Simulation summary

## AlPS4 in I-4, no. 82, (100) facet, d_slab = 8.3 Å
PBEsol results
computed Eg^dir: 2.096 eV

## CdZn2Te3 in I-4m2, no. 119, (100) facet, d_slab = 11.0 Å
HSE06@PBE results
computed Eg^dir: 2.304 eV

## InAs, (110) slab, thickness ≈ 9 Å, N substituted for the outermost As
HSE06@PBE results
remark: doubtful: the gap is so narrow that the bands may be crossed or inverted
computed Eg^dir: 0.080 eV

## ordered In0.5Ga0.5P in P3m1, no. 156, (11-20) facet, d_slab = 6.1 Å
HSE06@PBE results
computed Eg^dir: 2.116 eV
experiment: bulk In0.5Ga0.5P (alloy, F-43m): band gap 1.9 eV (295 K)

## SnO in Pmn21, no. 31, nanosheet, 2L
r2SCAN+rVV10 results
computed Eg^dir: 2.606 eV
experiment: bulk SnO (P4/nmm): smallest direct gap 2.27 eV

## ZrSiO4 in I-4m2, no. 119, (100) facet, d_slab = 3.7 Å
PBE results
computed Eg^dir: 3.945 eV

## ZnS, (110) slab, thickness: approx. 10 Å
BLYP+U results
computed Eg^dir: 2.829 eV

## ZrSnS2Se2 in Pm, no. 6
HSE06 results
computed Eg^dir: 1.198 eV

## WSiGe in P3212, no. 153
HSE06 results
computed Eg^dir: 0.965 eV

## wurtzite SiC, (10-10) facet, 13.3-Å-thick slab passivated with hydrogen
HSE06@PBE results
computed Eg^dir: 3.980 eV
experiment: bulk SiC (cubic, F-43m): smallest direct gap 6.0 eV (300 K)

## BVS4 in I-4, no. 82
PBEsol results
computed Eg^dir: 0.531 eV

## h-MgO in P63/mmc, no. 194
HSE06 results
computed Eg^dir: 4.843 eV
experiment: MgO (rock salt, Fm-3m): band gap 7.7 eV

## In3AsSb2 in Imm2, no. 44, (010) facet, d_slab = 6.8 Å
PBEsol results
computed Eg^dir: 0.652 eV

## InAl2PAs2 in I-4m2, no. 119, (100) facet, d_slab = 8.1 Å
HSE06@PBE results
computed Eg^dir: 2.108 eV

## chalcopyrite MgSnP2
HSE06@PBE results
computed Eg^dir: 1.891 eV

## galena (PbS), (001) facet, d_slab = 18.0 Å
PBE results
computed Eg^dir: 1.147 eV
experiment: bulk PbS (rocksalt, Fm-3m): smallest direct gap 0.41 eV (300 K, direct)